First-principles data

Q: What does HSE06+D3(BJ) give for a free-standing 2D crystal of S2Ti (space group C2/m, no. 12) (1-layer-thick film)?
A: The calculated band gap is 0.8 eV.
As measured, S2Ti (P-3m1) has a band gap of 1.0 eV (film, 1 layer, ARPES).